With r²SCAN, we obtain for Y8GaSe4S3 [R-3m] an a of 8.022 angstrom and a c-axis length of 19.99 angstrom. With r²SCAN, we obtain for Ba2MgSO6 [Fm-3m] an a of 7.811 angstrom, a volumetric mass density of 5.952 g cm⁻³, an average distance from each atom to its closest neighbor of 1.976 angstrom and a shortest interatomic distance d_min of 1.718 angstrom. With HSE, we obtain for Na3ScF6 [P21/c] an a of 5.601 angstrom, a b-axis length of 5.815 angstrom, a c-axis length of 9.827 angstrom, a volumetric mass density of 2.847 g cm⁻³, an average distance from each atom to its closest neighbor of 2.094 angstrom and an angle between the a and c axes of the conventional cell of 123.8 degrees. Experiment gives it a = 5.602 Å (diffraction, on the paper's own axes) and a density of 2.87 g/cm³ (β, X-ray density, X-ray diffraction). With HSE, we obtain for a Cl_Br center (site 1 of 3) in K2TeBr6 [P21/c] (8.33% Cl) an a of 7.602 angstrom, a b-axis length of 8.070 angstrom, a c-axis length of 13.00 angstrom, a d_avg (doped site to nearest atom) of 2.551 angstrom and an atomic volume change ΔΩ/Ω0 of -0.864 %.